Calculated properties

Crystal	Symmetry	Case	Method	Remark	Result	measured
barium tin zirconium oxide Ba2SnZrO6	P4/mmm	-	GGA-PBEsol	-	shear modulus (Hill average) 96.80 GPa; Young's modulus (Hill average) 241.1 GPa; Poisson's ratio (Hill average) 0.245; longitudinal speed of sound in a polycrystal 6.531 km/s; transverse speed of sound in a polycrystal 3.794 km/s	-
WCrO6	P4/mmm	-	SCAN	-	net moment 0.0 μB/atom	-
magnesium cadmium zinc oxide Mg2CdZnO4	P4/mmm	under 6 GPa	PET-MAD-S 1.6 (machine-learned potential)	-	lowest optical phonon at the zone centre (negative if imaginary) 121.1 cm⁻¹	-
cobalt palladium bromide CoPd5Br2	-	two-dimensional crystal, lattice fixed to that of CoPd5I2	GGA-PBEsol	-	work function 4.9 eV	-
B2CS	P3m1	-	DFT-LDA	doubtful: it relaxed to a cell whose proportions differ from the given one's by over 8%	hole mass (harmonic mean over directions) 0.527 m_e; shear modulus (Hill average) 176.7 GPa; Young's modulus (Hill average) 396.1 GPa; elastic constant C11 571.8 GPa; elastic constant C12 64.55 GPa	-
zirconium tungsten nitride ZrWN2	P3m1	-	GGA-PBE	-	energy of formation -0.7 eV/atom	-
Zn-Zr compound ZnZr2	I4/mmm	-	RPBE	-	density of states within about 0.2 eV of the Fermi level 1.093 states/eV per atom; mean Fermi velocity 3.148 10⁵ m/s	-
SnZnTeSe	R3m	-	SevenNet-0 (machine-learned potential)	-	energy of formation -0.5 eV/atom	-
α-quartz SiO2	-	-1.2% isotropic strain within the (0001) plane	GGA-PBEsol	doubtful	hole mass (harmonic mean over directions) 3.313 m_e	-
tantalum tungsten molybdenum phosphide TaWMoP3	Amm2	uniaxial [100] strain of -1.2%	GGA-PBEsol	-	lattice constant a 3.175 Å; lattice constant b 3.252 Å; lattice constant c 16.93 Å; density 10.52 g/cm³; mean distance to the nearest neighbour 2.453 Å; shortest distance from W to its first shell of neighbours 2.446 Å	-
Si3C5	P-43m	(001) in-plane biaxial strain of -2.25%, no out-of-plane cell relaxation	WC	-	calculated band gap 1.1 eV	-
SrCoSO2	P4/mmm	-	PET-OMat-S (machine-learned potential)	-	volume 15 Å³/atom	-
ordered PtGe0.5Si0.5	Pmma	+1.5% isotropic strain within the (001) plane	PET-OMat-S (machine-learned potential)	-	volume 16 Å³/atom	-
Zr2N2O	I4/mmm	-	SevenNet-l3i5 (machine-learned potential)	-	shear modulus (Hill average) 31.87 GPa; Young's modulus (Hill average) 88.97 GPa; Poisson's ratio (Hill average) 0.396; longitudinal speed of sound in a polycrystal 6.704 km/s; transverse speed of sound in a polycrystal 2.786 km/s; elastic Debye temperature 356.0 K	-
pyrite-type PtP2	Pa-3	-	GGA-PBEsol	-	bulk modulus 197 GPa	-
Ga2AlAs3	P3m1	-2.25% biaxial strain in the (0001) plane	GW (G₀W₀@PBE)	-	calculated smallest direct gap 1.811 eV	-
barium titanium niobium oxide Ba2TiNbO6	P4/mmm	-	MACE-MPA-0 (machine-learned potential)	-	bulk modulus 158 GPa	-
bismuth vanadium oxide BiVO4	P-4m2	-	GGA-PBE	-	volume 12 Å³/atom	BiVO4 (Pbcn): volume = 13.51 Å³/atom (diffraction)
Cu2NiSnSe4	I-4	-	PET-OMat-S (machine-learned potential)	-	volume 23 Å³/atom	-
Li5PS4Cl2	Amm2	uniaxial [010] strain of -1.5%	rev-vdW-DF2	-	hole mass (harmonic mean over directions) 1.271 m_e; energy relative to the unstrained cell 0.583 meV/atom; uniaxial stress, positive in tension -0.658 GPa	-
strontium iron hafnium oxide SrFe2HfO6	R32	-	DFT-LDA	doubtful: it includes the strain energy of another functional's geometry	energy of formation -2.6 eV/atom	-
molybdenum selenide MoSe2	-	two-dimensional crystal	vdW-DF2	-	ionization energy 5.7 eV	-
Hf2ZrTiO8	Pmm2	-1% biaxial strain in the (001) plane	GGA-PBEsol	-	mean electron mass 1.24 m_e	-
yttrium nickel silicide YNi2Si2	I4/mmm	-	GGA-PBEsol	-	volume 15 Å³/atom	volume = 14.97 Å³/atom (diffraction)
InBN2	Pmn21	-	r2SCAN+rVV10	-	hole mass (harmonic mean over directions) 0.593 m_e	-
Y4CdAs4S	R3m	-	GGA-PBE	-	volume 33 Å³/atom	-
EuGe2-type CaSi2	-	-2.25% isotropic strain within the (11-20) plane	GGA-PBEsol	doubtful	energy relative to the unstrained cell 8.228 meV/atom	-
CdZnO2	P3m1	-	HSE	-	calculated smallest direct gap 0.993 eV	-
LaAl2Zn2	P-3m1	-	GGA-PBE	-	density of states within about 0.2 eV of the Fermi level 0.756 states/eV per atom; Drude plasma energy (mean over directions) 4.403 eV; Drude plasma energy (in the basal plane) 4.360 eV; Drude plasma energy (along c) 4.487 eV; resistivity times mean free path, ρλ (mean over directions) 12.58 10⁻¹⁶ Ω m²; resistivity times mean free path, ρλ (in the basal plane) 13.34 10⁻¹⁶ Ω m²	-
Co-Ni-Cu-Al compound Co2Ni3CuAl6	Cm	uniaxial [001] strain of -3%	GGA-PBE	-	volume 12 Å³/atom	-
R8 Si	R-3	-	Tersoff (force field)	-	volume 18 Å³/atom	Si (Fd-3m): volume = 20.02 Å³/atom (diffraction)
moissanite-6H (SiC)	-	initially P63mc, polymorph 2	GGA-PBEsol	-	calculated band gap 1.9 eV	band gap = 3.0 eV (6H, indirect)